Simulation summary

Calculations on LiCrSe2 [R3m] with r2SCAN+rVV10 yield a volume of 19.8 Å³ per atom. Calculations on WMo2Ru2 [Fmm2] with DFT (PBEsol) yield a volume of 14.9 Å³ per atom. Calculations on CoRu3 [P4/mmm] with r2SCAN meta-GGA yield an electronic density of states near the Fermi level (within about 0.4 eV) of 1.208 states/eV per atom and a maximum zone-centre vibrational frequency of the computational cell of 245.5 cm^-1. With vdW-DF3-opt1, we obtain for CaC6 [R-3m] a volume of 10.3 Å³ per atom. Calculations on PdRuF6 [R-3] ((0001)-plane biaxial strain: +0.5%) with SevenNet-0 (machine-learned potential) yield a strain energy Es of 0.029 meV per atom and an average of the two in-plane principal stresses (tension taken as positive) of 0.058 GPa. With SevenNet-0+D3(BJ) (machine-learned potential), we obtain for AlBN2 [P-4m2] (at 7.5 GPa) a volume of 7.8 Å³ per atom. Calculations on CaNiSi2 [R-3m] with DFT (PBEsol) yield a volume of 17.0 Å³ per atom. With DFT (PBEsol), we obtain for PbO2 [C2/m] (at 12 GPa) a volume of 11.8 Å³ per atom. Experiment gives PbO2 (P42/mnm) at ambient pressure a volume of 13.88 Å³/atom (diffraction). Calculations on BaSr3Pd4Ag2 [C2] with PET-OMAD-S (machine-learned potential) yield a volume of 24.0 Å³ per atom. With HSE06 hybrid DFT, we obtain for CdCN2 [R-3m] (+1.5% [0001]/[11-20] shear strain) a mean NN distance of 1.515 Å, a shortest C nearest-neighbour distance of 1.226 Å and a largest C–ligand distance in the first coordination shell of 1.226 Å. With PET-MAD-S 1.6 (machine-learned potential), we obtain for CaFI [P4/nmm] an elastic tensor component C44 of 9.57 GPa, a Poisson's ratio (Voigt–Reuss–Hill average) of 0.199, an aggregate compressional wave velocity VP of 3.205 km s⁻¹, a transverse wave speed cT in a polycrystalline solid of 1.965 km s⁻¹ and a Debye temperature (elastic) of 221.3 K. With DFT (PBEsol), we obtain for stannite-type Cu2ZnSnS4 a lowest zone-centre optic mode frequency (negative when imaginary) of 73.22 cm^-1. Calculations on MgCdGe2P4 [I-4] with optPBE-vdW yield an orientationally averaged effective hole mass (harmonic average) of 0.234 m_e. With HSE06 hybrid DFT, we obtain for Sr2CdAgIn2 [Cm] a volume of 28.9 Å³ per atom. Calculations on Pb3Hg2Se5 [R3m] with r2SCAN meta-GGA (remark: without LO-TO splitting) yield a highest phonon wavenumber at q = 0 (without LO–TO splitting) of 174 cm^-1. Calculations on Ca2InGaN2 [P4mm] (at 3 GPa) with r2SCAN meta-GGA yield a lattice constant a of 3.564 Å, a unit-cell edge length c of 7.770 Å, a crystallographic density Dx of 4.924 g/cm3, a mean NN distance of 2.087 Å, a shortest Ca nearest-neighbour distance of 2.346 Å and a largest Ca–ligand distance in the first coordination shell of 2.527 Å. With r2SCAN meta-GGA, we obtain for Al4N3P [P3m1] (6 GPa) a volumetric change of -3.482 %. Calculations on Sn5Si2C [P3m1] (at 4 GPa) with optB86b-vdW yield a volume of 24.9 Å³ per atom. Calculations on HfAs [P4/nmm] with MS1 yield an electronic density of states near the Fermi level (within about 0.2 eV) of 0.414 states/eV per atom and a Fermi velocity averaged over the Fermi surface of 6.609 10⁵ m/s. With HSE12, we obtain for TiAsH [F-43m] a volume of 15.6 Å³ per atom. With SevenNet-0 (machine-learned potential), we obtain for RbLi2Sb [Amm2] a ΔHf of -0.52 eV/atom. With HSE06 hybrid DFT, we obtain for KCdTlCl6 [P312] (remark: without LO-TO splitting) a highest phonon wavenumber at q = 0 (without LO–TO splitting) of 252 cm^-1. With vdW-DF2, we obtain for Nb2RuMo [Pmmm] a bulk elastic modulus of 195 GPa. With N12, we obtain for pyrite-type SiN2 (+2% strain applied along the [111] axis) a strain energy Es of 7.371 meV per atom and a uniaxial tensile stress (negative in compression) of 16.99 GPa.